When Hf3Ni2Si3 [Cmcm, orthorhombic] is calculated with r2SCAN, the DOS near EF (about ±0.4 eV) is 0.458 states/eV per atom.
When TiTaRu4Al2 [R-3m, rhombohedral] is calculated with PBEsol, the softest optical mode frequency at q = 0 (negative if unstable) is 130.8 cm-1.
We ran WC on the (11-20) face of BiPd [P63/mmc, hexagonal] (8.6 Å slab) and found that its workfunction is 4.25 eV.
We ran PBE on the (001) face of fcc Ni (15.8 Å slab) and found that its magnetic moment per atom is 0.67 Bohr magnetons per atom.
When ordered In0.5Ga0.5AlO3 [Cm, monoclinic] is calculated with rSCAN (remark: doubtful: it includes the strain energy of another functional's geometry), the excess enthalpy over a mechanical mixture of Cm GaAlO3 and Cm InAlO3 is -24.69 meV/atom.
We ran PET-OMat-S (machine-learned potential) on an arsenic dopant on a sulfur site (AsS) (site 1 of 3) in ordered Sn0.5Ge0.5S1.5Se0.5 [P1, triclinic] (1 of 18 replaced) and found that its ΔE_sub is 1.35 eV.
When Sn4Se5S3 [Cm] is calculated with r2SCAN+D3(BJ), the calculated bandgap is 1.07 eV.
When a bismuth dopant on a tantalum site (BiTa) in TaWS4 [P-6m2, hexagonal] (1 of 4 replaced) is calculated with rev-vdW-DF2, the DOS near EF (about ±0.4 eV) is 0.257 states/eV per atom.
We ran PBEsol on a neutral aluminum self-interstitial (Al(i)) in ordered Ga0.75Al0.25P [Amm2, orthorhombic] (supercell size: 32 atoms, reference: pure elements) (remark: doubtful: it includes the strain energy of another functional's geometry) and found that its E_form is 2.72 eV.
When Ag substituting for Cu in CuMnO2 [P-1] (1 in 8) is calculated with PBEsol, the total spin moment ms of the cell is 0.000 μB and the maximum local spin moment is 3.025 μB.
We ran PET-OMat-S (machine-learned potential) on a neutral W-on-Ti antisite in TiW2CN2 [P-6m2] (24-atom cell, from the pure elements) and found that its E_form is 2.67 eV.
We ran PBE+D3(BJ) on a nanosheet of 3R-WS2 [R3m, rhombohedral] (4L) and found that its cleaving energy is 0.59 J m⁻².
We ran PBE on NbWSe4 [C2/m] (remark: doubtful: it includes the strain energy of another functional's geometry) and found that its E_form is -0.67 eV per atom.
When a sheet of rhombohedral graphite (C) [R-3m] (4 layers) is calculated with LDA, the workfunction is 4.46 eV. In experiments on C (graphene monolayer, P63/mmc), the work function is 4.4 eV (monolayer, UPS).
When an indium dopant on a tin site (InSn) in full-Heusler Ni2MnSn (12.5% In doping) is calculated with PBEsol, the a is 5.962 Å, the doped-site bond distance d_avg, averaged over the 8 nearest neighbours is 2.603 Å and the relative variation of the volume per atom is -0.004 %.
We ran LDA on neutral antisite molybdenum on the silicon sublattice (MoSi) (next to 3 Mo, 5 Si and 2 W) in W2MoSi6 [C222, orthorhombic] (supercell size: 36 atoms, reference: pure elements) (remark: doubtful: it includes the strain energy of another functional's geometry) and found that its E_form is 2.73 eV.
We ran r2SCAN on Ta substituting for Pa in Pa [Fm-3m] (1 in 27) and found that its DOS near EF (about ±0.4 eV) is 1.732 states/eV per atom.
We ran PBEsol on B6P5N [P31m, trigonal] and found that its E_form is -0.42 eV per atom.
When a neutral Mg-on-Zn antisite (site 1 of 2) in MgZnO2 [P3m1] (32-atom cell, from the pure elements) is calculated with PBEsol+D3(BJ) (remark: doubtful: it includes the strain energy of another functional's geometry), the E_form is -2.47 eV.
We ran LDA on neutral antisite silver on the aluminum sublattice (AgAl) in AgAl [R-3m, rhombohedral] (32-atom supercell) and found that its DOS near EF (about ±0.4 eV) is 0.333 states/eV per atom.
We ran PET-OMat-S+D3(BJ) (machine-learned potential) on ordered Sn0.5Ge0.5Bi2Te4 [Cm, monoclinic] and found that its Voigt–Reuss–Hill shear modulus is 17.20 GPa, its Hill-averaged Young's modulus is 45.48 GPa and its Poisson's ratio (Hill) is 0.322.
We ran PBE+D3(BJ) on a neutral arsenic vacancy (VAs) (site 4 of 5) in ordered Ga0.8Al0.2As [R3m, rhombohedral] (40-atom supercell) and found that its calculated energy separation between the highest filled and lowest empty states is 0.000 eV.
When the (110) face of NaCl-type BaS (15.7 Å slab) is calculated with PBEsol, the average nearest-neighbor distance ⟨dNN⟩ is 3.096 Å, the film thickness (nucleus to nucleus) is 13.25 Å and the minimum interatomic distance is 3.037 Å.
When MoW2O9 [Cmmm, orthorhombic] is calculated with r2SCAN (remark: doubtful), the orientationally averaged effective hole mass (harmonic average) is 1.876 m_0.
When GeSiCSn [Pm, monoclinic] is calculated with r2SCAN, the DOS near EF (about ±0.4 eV) is 0.080 states/eV per atom.
When the (100) surface of MnVO4 [Pmn21] (4.3 Å film) is calculated with WC, the magnetic moment per atom is 0.67 Bohr magnetons per atom.
We ran PBE on PtNiSi2 [Pmn21, orthorhombic] and found that its mean atomic volume is 13.9 A^3/atom.
When the (110) face of CsCl-type LuAu (10.0 Å slab) is calculated with WC, the DOS near EF (about ±0.2 eV) is 0.699 states/eV per atom.
We ran PBEsol on the (110) face of B2 CoFe [Pm-3m, cubic] (5.9 Å slab) and found that its degree of spin polarisation around EF is -52.70 % and its maximum local spin moment is 2.833 μB.
When a neutral sulfur vacancy (VS) (site 3 of 3) in ordered MoS1.5Se0.5 [Pmn21, orthorhombic] (supercell size: 24 atoms, reference: pure elements) is calculated with PBE+D3(BJ), the E_form is 3.43 eV.
We ran LDA on the (110) surface of TiCo [Pm-3m] (12.5 Å film) (remark: doubtful) and found that its DOS near EF (about ±0.2 eV) is 1.004 states/eV per atom.
We ran r2SCAN on TiVCo2Si2 [Pmn21, orthorhombic] and found that its DOS near EF (about ±0.4 eV) is 0.731 states/eV per atom.